Calculated properties

With BEEF-vdW, we obtain for CsTa3O6(SeO3)2 (P-3m1) a V/N of 16.6 Å^3/atom. Experiment gives it a volume of 15.47 Å³/atom (293 K, diffraction).
Calculations on diiron arsenide (P4/nmm) with revPBE (remark: in its own antiferromagnetic order) yield a net magnetic moment μ of 0.00 μ_B/atom.
With LAK, we obtain for nickel carbonate (R-3c) (remark: in its own antiferromagnetic order) a net magnetic moment μ of 0.00 μ_B/atom.
With r2SCANh, we obtain for L10 platinum manganese a ΔHf of -0.84 eV/atom.
Calculations on fergusonite LaNbO4 (C2/c) with HSE06+D3 yield a ΔHf of -3.28 eV/atom.
Calculations on scheelite YLF with HSE yield a ΔHf of -3.94 eV/atom.
With AM05, we obtain for Ba2SmInTe5 (Cmc2_1) a V/N of 36.0 Å^3/atom. In the lab, it shows a volume of 35.76 Å³/atom (153 K, diffraction).
Calculations on NaInSe2 (R-3m) with vdW-DF3-opt2 yield a V/N of 24.1 Å^3/atom. Measurements on NaInSe2 (R-3m) find a volume of 23.79 Å³/atom (diffraction).